{"formula": "Hf4C3N", "sg": "Pm-3m, cubic", "case": "V_Hf⁰ (next to 6 C), cell size N_atoms = 32", "xc": "DFT (r2SCAN)", "mean density of states in a window of roughly ±0.4 eV centred on E_F [states/eV per atom]": 0.226}
{"formula": "ZrTa3Si2", "sg": "Pmc21, orthorhombic", "case": "V_Ta⁰ (next to 4 Si, 7 Ta and 4 Zr), 24-atom supercell, referenced to the pure elements", "xc": "DFT (PBE)", "E_f [eV]": 3.10}
{"formula": "monoclinic HfO2 (010)", "case": "thickness t = 5.2 Å", "experimental value": "HfO2 (phase not stated): electron affinity = 2.7 eV", "xc": "DFT (PBEsol)", "electron affinity [eV]": 1.90}
{"formula": "MgZnSiO4", "sg": "I212121, orthorhombic", "case": "V_Si⁰, cell size N_atoms = 28", "xc": "PBE0@PBE", "computed energy of the lowest unoccupied state relative to the highest occupied state [eV]": 2.751, "total magnetic moment per cell [μ_B]": 4, "largest atomic spin magnetic moment [μ_B]": 0.462}
{"formula": "Ti4CN3 (010)", "sg": "C2/m, monoclinic", "case": "thickness t = 6.0 Å", "xc": "DFT (PBEsol)", "⟨d_NN⟩ [angstrom]": 1.997, "height difference between the highest and lowest nuclei in the film [angstrom]": 4.614, "min. internuclear distance [angstrom]": 1.945}
{"formula": "AlIn3N4", "sg": "P-43m, cubic", "xc": "DFT (LDA)", "volume per atom [Å^3/atom]": 13.8}
{"formula": "CoNi3Si8", "sg": "Pm-3m, cubic", "xc": "DFT (PBE)", "mean density of states in a window of roughly ±0.4 eV centred on E_F [states/eV per atom]": 0.215}
{"formula": "V2AlC MAX phase (11-20)", "case": "thickness t = 7.2 Å", "xc": "DFT (r2SCAN)", "work function φ [eV]": 3.81}
{"formula": "La2GaAl2As (010)", "sg": "Imm2, orthorhombic", "case": "thickness t = 4.3 Å", "xc": "DFT (PBEsol)", "work function φ [eV]": 3.21}
{"formula": "ilmenite-type MgTiO3 (0001)", "case": "thickness t = 4.7 Å", "xc": "DFT (PBE)", "⟨d_NN⟩ [angstrom]": 1.822, "height difference between the highest and lowest nuclei in the film [angstrom]": 3.414, "min. internuclear distance [angstrom]": 1.756}
{"formula": "PtPd3Si3Ge", "sg": "Cc, monoclinic", "xc": "DFT (PBEsol)", "mean density of states in a window of roughly ±0.4 eV centred on E_F [states/eV per atom]": 0.265, "mixing energy relative to PtPd3Si4 and PtPd3Ge4 in the Cmc21 structure [meV/atom]": 11.66}
{"formula": "Sn2Si3Ge5", "sg": "Cm", "xc": "DFT (r2SCAN)", "cell parameter a [angstrom]": 7.072, "unit-cell parameter b [angstrom]": 20.36, "cell length c [angstrom]": 4.067}
{"formula": "AlVO4", "sg": "I-4m2", "case": "(100) surface, 7.4 Å film", "xc": "hybrid DFT (HSE06)", "computed electronic band gap [eV]": 2.73}
{"formula": "K2AlInTe4", "sg": "I-42m, tetragonal", "xc": "DFT (PBE)", "reciprocal of the direction-averaged inverse hole effective mass [mₑ]": 0.612}
{"formula": "Al2TeSe", "case": "freestanding sheet", "xc": "HSE06@PBE", "remark": "doubtful", "electron affinity [eV]": 3.31}
{"formula": "B20 CoSi", "sg": "P213", "case": "neutral B interstitial, 32-atom cell, Co-rich", "xc": "PET-OMat-S (machine-learned potential)", "E_f [eV]": 2.96}
{"formula": "orthorhombic PtSi", "sg": "Pnma, orthorhombic", "experimental value": "volume = 14.79 Å³/atom (diffraction)", "xc": "DFT (PBE)", "volume per atom [Å^3/atom]": 15.4}
{"formula": "In2TeSe", "case": "freestanding sheet", "xc": "PET-OMAD-S+D3(BJ) (machine-learned potential)", "E_mix (reference: InSe and InTe sheets of the same type) [meV/atom]": 1.006}
{"formula": "Y2Sc3N5", "sg": "C2/m, monoclinic", "case": "V_N⁰ (next to 2 Sc and 4 Y), cell size N_atoms = 30", "xc": "DFT (LDA)", "computed maximum gap around the Fermi energy [eV]": 0.242, "computed energy of the lowest unoccupied state relative to the highest occupied state [eV]": 0.000}
{"formula": "Mo (111)", "sg": "Im-3m, cubic", "case": "thickness t = 5.4 Å", "experimental value": "work function = 4.55 eV (bcc, single crystal, (111) face)", "xc": "DFT (PBE)", "work function φ [eV]": 4.00}
{"formula": "TiTaSi2 (11-20)", "sg": "R-3m, rhombohedral", "case": "thickness t = 5.4 Å", "xc": "DFT (PBE)", "mean density of states in a window of roughly ±0.2 eV centred on E_F [states/eV per atom]": 0.924}
{"formula": "Sn2GeSi9", "sg": "P31m, trigonal", "case": "Ge_i⁰, cell size N_atoms = 36", "xc": "AM05", "computed energy of the lowest unoccupied state relative to the highest occupied state [eV]": 0.000}
{"formula": "InGa2AlAs4", "sg": "R3m, rhombohedral", "case": "Zn_Ga (site 1 of 4), 1 out of 12", "xc": "DFT (r2SCAN)", "computed energy of the lowest unoccupied state relative to the highest occupied state [eV]": 0.000}
{"formula": "wurtzite InAs (10-10)", "sg": "P63mc, hexagonal", "case": "thickness t = 14.9 Å", "experimental value": "InAs (F-43m): surface energy = 0.43 J/m² (single crystal, (110) face, indentation)", "xc": "PBEsol+D3", "surface energy σ [J/m2]": 0.64}
{"formula": "HfTiO4 (110)", "sg": "Pmc21, orthorhombic", "case": "thickness t = 7.1 Å", "xc": "DFT (PBE)", "remark": "doubtful: it includes the strain energy of another functional's geometry", "surface energy σ [J/m2]": 0.45}
{"formula": "L10 AuCu", "sg": "P4/mmm, tetragonal", "experimental value": "a = 2.8, c = 3.67 Å (diffraction); AuCu (tetra-auricupride, P4/mmm): density = 15.03 g/cm³", "xc": "DFT (PBE)", "cell parameter a [angstrom]": 2.832, "cell length c [angstrom]": 3.740, "ρ [g/cm^3]": 14.42, "⟨d_NN⟩ [angstrom]": 2.740, "min. internuclear distance [angstrom]": 2.740}
{"formula": "TaNbP2 (100)", "sg": "Imm2, orthorhombic", "case": "thickness t = 5.0 Å", "xc": "DFT (PBE)", "surface energy σ [J/m2]": 2.70}
{"formula": "TaNbRu2", "sg": "P4/mmm", "xc": "PET-MAD-S 1.6 (machine-learned potential)", "K_0 [GPa]": 194}
{"formula": "Mg3Zn2O5 (100)", "sg": "C2/m, monoclinic", "case": "thickness t = 8.7 Å", "xc": "DFT (PBE)", "surface energy σ [J/m2]": 2.38}
{"formula": "zinc-blende SiGe", "sg": "F-43m", "case": "neutral Si-on-Ge antisite, 54-atom cell, Ge-rich", "xc": "PET-OMat-S (machine-learned potential)", "E_f [eV]": -0.08}
{"formula": "HT-clinoenstatite MgSiO3 (001)", "case": "thickness t = 7.4 Å", "xc": "revPBE", "remark": "doubtful: it includes the strain energy of another functional's geometry", "surface energy σ [J/m2]": 1.29}
{"formula": "GaAl2Sb2As (100)", "sg": "Imm2, orthorhombic", "case": "thickness t = 6.4 Å", "xc": "PBE+D3", "computed minimum vertical band gap [eV]": 0.520}